Calculations on the Sn₄Au₃ (100) surface (C2/m) (thickness t = 7.5 Å) with DFT (r2SCAN) yield an E_surf of 0.76 J/m².

Calculations on tetragonal scheelite VBiO₄ with DFT (LDA) (remark: doubtful: it includes the strain energy of another functional's geometry) yield a ΔH_f of -2.29 eV atom⁻¹.

Calculations on Cd₂Mg₂STe₃ (Cm) with DFT (PBEsol) yield a mean atomic volume of 30.9 Å³ per atom.

Experimentally, Ba3MnNb2O9 (P-3m1) has an ordered moment of 4.91 μB (for Mn, 1.5 K, neutron powder diffraction). Calculations on Ba3MnNb2O9 (P-3m1) with hybrid DFT (HSE06) yield a calculated largest spacing between adjacent energy levels near the Fermi level of 2.654 eV, a calculated E_gap (HOMO-LUMO) of 2.654 eV and a maximum site-projected spin moment of 4.552 Bohr magnetons.

With DFT (LDA), we obtain for HgAg₂SiS₄ (I-42m) a ΔH_f of -0.42 eV atom⁻¹.

Calculations on MoV₂Ti₃ (Cmmm) with hybrid DFT (HSE06) (remark: not the ground state; doubtful) yield a calculated band gap of 0.00 eV.

With MS-PBEl, we obtain for Rh₃NiMo₄Ti₈ (Pm-3m) (remark: doubtful: it includes the strain energy of another functional's geometry) a ΔH_f of -0.50 eV atom⁻¹.

Calculations on a neutral Cu vacancy in Ag3CuI4 (I-42m) (32-atom cell, from the pure elements) with DFT (LDA) yield an E_form of -0.38 eV.

With DFT (LDA), we obtain for PdNi₂V₄ (Cmmm) a calculated band gap of 0.00 eV.

Calculations on a two-dimensional (2D) nanosheet of In₂ZnS₄ (R3m) (1-layer) with r²SCAN+D3(BJ) yield a cleavage energy of 0.56 J/m².

With HSE12s, we obtain for the Ti₃Ge (110) surface (Cmcm) (thickness t = 10.0 Å) a work function of 3.60 eV.

Calculations on the (110) surface of Cd3ZnTe4 (Pmc21) (8.6 Å film) with DFT (r2SCAN) yield an electron affinity (EA) of 3.64 eV.

With rev-vdW-DF2, we obtain for a neutral C interstitial defect in CuIr₂Zr (P4/mmm) (relative to the pure elements, supercell of 32 atoms) (remark: doubtful: it includes the strain energy of another functional's geometry) an E_form of 0.27 eV.

With TM, we obtain for a neutral Ga vacancy in Ca2LaCu4Ga2 (C2/m) (27-atom cell, from the pure elements) (remark: doubtful: it includes the strain energy of another functional's geometry) an E_form of 2.48 eV.

Calculations on a neutral vacant La site (17-fold site) in Ga₃NiLa₄ (Pmm2) (32 atoms/cell) with r²SCAN+rVV10 yield an electronic density of states near the Fermi level (within about 0.4 eV) of 0.896 states/eV per atom.

With hybrid DFT (HSE06), we obtain for Cl substituting for Te (next to 1 Ti and 2 Zr) in a sheet of Zr3TiTe8 (1 in 24) a work function of 4.73 eV.

Calculations on the TlK₂Br₃ (010) surface (Immm) (thickness t = 13.1 Å) with TASK yield an ionization potential (IP) of 5.94 eV.

With PET-MAD-S 1.6 (machine-learned potential), we obtain for Ga₂AuPt₂ (P4/mbm) a C44 of 36.28 GPa, a Hill-averaged Poisson ratio of 0.383, an isotropic aggregate V_P of 3.626 km/s, an isotropic aggregate V_S of 1.577 km/s and an elastic-constant Debye temperature T_D of 210.9 K.

With DFT (r2SCAN), we obtain for the GaCu₃Au₃ (0001) surface (P6₃/m) (thickness t = 4.5 Å) an E_surf of 0.91 J/m².

Calculations on the GaIn₃PAs₃ (010) surface (Cm) (thickness t = 8.4 Å) with HSEsol yield a calculated band gap of 1.65 eV.

With MEAM (force field), we obtain for the (001) surface of B19 VPt (Pmma) (14.2 Å film) an E_surf of 2.36 J/m².

Calculations on a neutral Sc-on-Zn antisite in ScZrZn2 (P4/mmm) (32-atom cell) with hybrid DFT (HSE06) yield an electronic density of states near the Fermi level (within about 0.4 eV) of 0.582 states/eV per atom.

With SevenNet-l3i5 (machine-learned potential), we obtain for the (010) surface of V4Rh (C2/m) (8.3 Å film) an E_surf of 2.24 J/m².

With MS-PBEl, we obtain for the VZr₂N₂ (110) surface (C2/m) (thickness t = 8.2 Å) an electronic density of states near the Fermi level (within about 0.2 eV) of 0.586 states/eV per atom.

Calculations on the WTi₂ (110) surface (I4/mmm) (thickness t = 9.0 Å) with DFT (PBEsol) yield a work function of 4.65 eV.

With DFT (PBEsol), we obtain for a neutral In-on-Au antisite defect in InCu₂Au (I-4m2) (36 atoms/cell) an electronic density of states near the Fermi level (within about 0.4 eV) of 0.259 states/eV per atom.

Calculations on Pt₄Zr₄Si₃Ge (Pm) with DFT (r2SCAN) yield an alloy formation enthalpy from the Pnma parent compounds ZrPtSi and ZrPtGe of -2.788 meV per atom.

Calculations on Ga₂Zn₄CaSr₅ (P3m1) with DFT (r2SCAN) yield a calculated band gap of 0.00 eV.

With HSE06+D3(BJ), we obtain for Pt₂Te₂Se₅S₃ (P1) a mean atomic volume of 22.0 Å³ per atom.

With BEEF-vdW, we obtain for the Sn₆PtSr₂ (0001) surface (P-3m1) (thickness t = 18.0 Å) (remark: doubtful: the cells may differ in a second way, such as a distortion that only some of them made, so their differences needn't come from the stated change) a work function of 4.52 eV.

With DFT (PBEsol), we obtain for Hf on the Gd site (site 2 of 2) in InGdO₃ (P6₃cm) (1/6 substitution) (remark: doubtful) a cell spin magnetic moment of 34.64 Bohr magnetons and a maximum site-projected spin moment of 6.866 Bohr magnetons.

Calculations on Mg2GeO4 (Fd-3m) with DFT (PBEsol) yield a ΔH_f of -2.45 eV atom⁻¹.